First-principles data

mBJ gives Ca3SrO12 (space group C2, #5) a directional harmonic mean hole mass ⟨1/mh*⟩⁻¹ of 2.901 m0.
PBEsol gives NiFr2F6 (space group Fm-3m, #225) ((001) plane strained biaxially by +1.5%) a directional harmonic mean hole mass ⟨1/mh*⟩⁻¹ of 3.205 m0, an energy difference ΔE with respect to the unstrained lattice of 0.283 meV atom⁻¹ and an average in-plane stress (σxx + σyy)/2 (tensile > 0) of 0.403 GPa.
WC predicts that Zn3HgMgSe5 (space group Imm2, #44) has a directional harmonic mean hole mass ⟨1/mh*⟩⁻¹ of 0.264 m0.
rev-vdW-DF2 gives tetradymite-type Bi2Se2Te (+3.6% [0001] uniaxial strain, lateral dimensions fixed) (remark: doubtful: two programs disagree under rev-vdW-DF2) a directional harmonic mean hole mass ⟨1/mh*⟩⁻¹ of 0.318 m0.
PBEsol predicts that BeCd3TeSe3 (space group R3m) has a directional harmonic mean hole mass ⟨1/mh*⟩⁻¹ of 0.281 m0.
TPSS gives AgSrTeCl (space group P4/nmm, #129) a directional harmonic mean hole mass ⟨1/mh*⟩⁻¹ of 0.513 m0.
rev-vdW-DF2 gives As2S3 (space group Pnma, #62) (lattice parameters set to As2Se3 values) a directional harmonic mean hole mass ⟨1/mh*⟩⁻¹ of 0.944 m0.
r2SCAN+D3(BJ) predicts that C4H10N4O2 (space group P21/c, #14) (shear strain of +5.4% between the [010] and [001] directions) (remark: doubtful) has a directional harmonic mean hole mass ⟨1/mh*⟩⁻¹ of 6.047 m0.
PBEsol gives Hg2Zn3MgTe6 (space group C2, #5) a directional harmonic mean hole mass ⟨1/mh*⟩⁻¹ of 0.144 m0.
PBEsol gives KAlO2 (space group Pbca) (+1.6% biaxial strain in the (001) plane) (remark: doubtful) a directional harmonic mean hole mass ⟨1/mh*⟩⁻¹ of 4.561 m0.
GAM predicts that CdTl2MgF6 (space group P4/mmm, #123) (pressurized to 12 GPa) (remark: doubtful) has a directional harmonic mean hole mass ⟨1/mh*⟩⁻¹ of 1.641 m0.
TASK predicts that BaSrTiS4 (space group I4mm) has a directional harmonic mean hole mass ⟨1/mh*⟩⁻¹ of 0.658 m0.
HSE06+D3(BJ) gives MnAt2 (space group C2/m, #12) a directional harmonic mean hole mass ⟨1/mh*⟩⁻¹ of 0.574 m0 and a max. atomic spin moment ms of 4.704 μ_B.
PBEsol gives Cs2Te3 (space group Cmc21, #36) (uniaxially strained by +2% along [100]) a directional harmonic mean hole mass ⟨1/mh*⟩⁻¹ of 0.723 m0, an energy difference ΔE with respect to the unstrained lattice of 1.215 meV atom⁻¹ and a uniaxial tensile stress (negative in compression) of 0.453 GPa.
WC gives SiP2O7 (space group P63/m, #176) ((0001) plane strained biaxially by +1%) a directional harmonic mean hole mass ⟨1/mh*⟩⁻¹ of 1.800 m0.
r2SCAN predicts that Ag2TiS2Te (space group Cmc21) has a directional harmonic mean hole mass ⟨1/mh*⟩⁻¹ of 0.684 m0.
LDA gives C4H4O2 (space group P-1) (remark: doubtful) a directional harmonic mean hole mass ⟨1/mh*⟩⁻¹ of 3.338 m0.
LDA gives AuC6F5 (space group Cmcm, #63) (remark: doubtful) a directional harmonic mean hole mass ⟨1/mh*⟩⁻¹ of 0.677 m0.
MGGAC predicts that Sr2AuO2I (space group R-3m) (remark: doubtful) has a directional harmonic mean hole mass ⟨1/mh*⟩⁻¹ of 6.818 m0.
PBEsol gives Ba4PBiO (space group I4mm, #107) a directional harmonic mean hole mass ⟨1/mh*⟩⁻¹ of 0.222 m0.
Measurements on NiCO3 (R-3c) find an ordered moment of 1.9 μB (for Ni, at 4.5 K, by neutron diffraction, on a powder). LDA+U predicts that NiCO3 (space group R-3c, #167) (uniaxially strained by +2% along [1-100]) (remark: not the ground state) has a directional harmonic mean hole mass ⟨1/mh*⟩⁻¹ of 1.531 m0 and a max. atomic spin moment ms of 1.732 μ_B.
r2SCAN predicts that Gd2Si2O7 (space group C2/m, #12) (remark: doubtful) has a directional harmonic mean hole mass ⟨1/mh*⟩⁻¹ of 2.319 m0.
r2SCAN-L predicts that SrGeH6 (space group Fm-3m, #225) (remark: doubtful) has a directional harmonic mean hole mass ⟨1/mh*⟩⁻¹ of 0.947 m0.
r2SCAN predicts that TiBaO3 (space group Amm2, #38) (shear strain of +4.5% between the [010] and [100] directions) (remark: doubtful) has a directional harmonic mean hole mass ⟨1/mh*⟩⁻¹ of 1.276 m0.
PBEsol predicts that Hf2GaRbO6 (space group P4/mmm, #123) (remark: doubtful) has a directional harmonic mean hole mass ⟨1/mh*⟩⁻¹ of 1.804 m0.
r2SCAN gives AlGa3PAs3 (space group P3m1, #156) ((10-10) plane strained biaxially by +1%) a directional harmonic mean hole mass ⟨1/mh*⟩⁻¹ of 0.202 m0, an energy difference ΔE with respect to the unstrained lattice of 2.210 meV atom⁻¹ and an average in-plane stress (σxx + σyy)/2 (tensile > 0) of 1.654 GPa.
PBEsol gives MgCN2 (space group R-3m, #166) (-3% [0001] uniaxial strain, lateral dimensions fixed) a directional harmonic mean hole mass ⟨1/mh*⟩⁻¹ of 1.139 m0, an energy difference ΔE with respect to the unstrained lattice of 11.93 meV atom⁻¹ and a uniaxial tensile stress (negative in compression) of -11.91 GPa.
r2SCAN+D3(BJ) gives C6H7BrO3 (space group P1, #1) (remark: doubtful) a directional harmonic mean hole mass ⟨1/mh*⟩⁻¹ of 5.536 m0.
r2SCAN gives Pd2PtCd2S8 (space group C2/m) (remark: doubtful) a directional harmonic mean hole mass ⟨1/mh*⟩⁻¹ of 2.878 m0.
LDA gives C22H8NiO6S12 (space group P21/c) a directional harmonic mean hole mass ⟨1/mh*⟩⁻¹ of 1.397 m0.
PBEsol gives KAsSn2O6 (space group Amm2, #38) (pressurized to 6 GPa) a directional harmonic mean hole mass ⟨1/mh*⟩⁻¹ of 1.581 m0.
PBEsol predicts that GaAl4P2As3 (space group R3m) (+3.6% shear strain between [11-20] and [0001]) has a directional harmonic mean hole mass ⟨1/mh*⟩⁻¹ of 0.244 m0, an energy difference ΔE with respect to the unstrained lattice of 3.313 meV atom⁻¹ and a shear component of the stress tensor of 1.349 GPa.